r²SCAN+rVV10 gives W2Hf2SrK3O12 (P-4m2) an atomic volume of 12.9 Å³/atom.

r²SCAN+U predicts that Ti3WO8 (P2/m) has an atomic volume of 10.7 Å³/atom.

r²SCAN+rVV10 predicts that KSrBi (Pnma) has an atomic volume of 41.0 Å³/atom.

r2SCAN gives Ir3Ba4O10 (Cmce) an atomic volume of 14.9 Å³/atom. Experiment gives it a volume of 14.98 Å³/atom (diffraction).

r²SCAN+rVV10 predicts that BiSbS4 (C2/m) has an atomic volume of 24.0 Å³/atom.

r2SCAN gives AlMgCsF6 (Imma) an atomic volume of 14.1 Å³/atom.

HSE06 gives Ta2Sr3O8 (C2/c) an atomic volume of 15.3 Å³/atom.

r²SCAN+rVV10 gives ordered In0.5Ga0.5S (Pmn21) an atomic volume of 22.0 Å³/atom.